Simulation summary

compound & symmetry & system & functional & result & observed \\
\hline
CrB$_{4}$ (chromium tetraboride) & Immm & ε$_{biax}$ = -1.6% in the (001) plane & r²SCAN & atomic volume 7 Å³ per atom & unstrained CrB4 (Immm): volume = 7.48 Å³/atom (293 K, diffraction) \\
Ga$_{5}$AlP$_{2}$As$_{4}$ & R3 & +2.4% [1$\bar{1}$00] uniaxial strain & r²SCAN & ΔE vs. the undeformed cell 4.923 meV atom⁻¹; applied uniaxial stress (σ > 0 for tension) 2.956 GPa & - \\
ZrGeO$_{4}$ (zirconium germanate) & C2/m & constrained to the TiGeO$_{4}$ lattice & HSE & calculated energy band gap 5.3 eV & - \\
LiAgGa$_{2}$S$_{4}$ & I$\bar{4}$2m & ε$_{biax}$ = +1.2% in the (001) plane & GGA-PBEsol & lowest optical phonon frequency at Γ (imaginary shown as negative) 60.06 cm⁻¹ & - \\
chalcopyrite magnesium germanium arsenide & - & - & PET-OMat-S (machine-learned potential) & formation enthalpy -0.3 eV per atom & - \\
ScAgS$_{2}$ & P$\bar{3}$m1 & - & LDA & lowest optical phonon frequency at Γ (imaginary shown as negative) 59.20 cm⁻¹ & - \\
PF$_{5}$ (phosphorus pentafluoride) & P6$_{3}$/mmc & under 1 GPa & rVV10 & atomic volume 12 Å³ per atom & - \\
ordered InAs$_{0.25}$Sb$_{0.75}$ & R3m & constrained to the In$_{4}$PSb$_{3}$ lattice & GGA-PBEsol & electronic DOS in a window of about ±0.2 eV centered on the Fermi energy 0.044 states/eV per atom & - \\